DFT results

Calculations on EuMnO2 (R-3m) (+1% biaxial strain in the (0001) plane) with PBE (remark: not the ground state) yield a volume of 13.7 Å³ per atom. With PBE, we obtain for B2 LaMg (Pm-3m) ((110) biaxial strain, ε = +0.5%) a volume of 31.4 Å³ per atom. When unstrained LaMg (Pm-3m) is measured, the volume is 31.05 Å³/atom (diffraction). Calculations on Nb3V3SnGe (Pmm2) (-0.8% uniaxial strain along [010]) with PBE yield a volume of 16.3 Å³ per atom. With PBEsol, we obtain for InNaO (P-42m) a volume of 21.4 Å³ per atom. Calculations on HfTiSi (F-43m) with PBE yield a volume of 20.3 Å³ per atom. Calculations on CuScO$_{2}$ (P-6m2) (P = 7.5 GPa) with PBE yield a volume of 11.9 Å³ per atom. Experimentally, CuScO2 (P63/mmc) at ambient pressure has a volume of 12.78 Å³/atom (200 K, diffraction). With PBEsol, we obtain for D0a NbNi$_{3}$ a volume of 11.9 Å³ per atom. As measured, it has a volume of 12.44 Å³/atom (diffraction). Calculations on orthorhombic ZnGeN$_{2}$ ((001) biaxial strain, ε = +1%) with PBE yield a volume of 12.0 Å³ per atom. Experiment gives unstrained ZnGeN2 (Pna21) a volume of 11.40 Å³/atom (diffraction). With PBEsol, we obtain for AgLi$_{2}$F$_{3}$ (Immm) (P = 4.5 GPa) a volume of 10.2 Å³ per atom. With Tersoff (force field), we obtain for R8 Ge (R-3) (remark: doubtful: it relaxed to a cell whose proportions differ from the given one's by over 8%) a volume of 20.7 Å³ per atom. As measured, Ge (Fd-3m) has a volume of 22.63 Å³/atom (298 K, diffraction). Calculations on Ni8GeSi3 (Pm) (-3.6% uniaxial strain along [001]) with PET-OMAD-S (machine-learned potential) yield a volume of 10.7 Å³ per atom. Calculations on MoP$_{2}$ (P6$_{3}$/mmc) with PBE yield a volume of 16.6 Å³ per atom.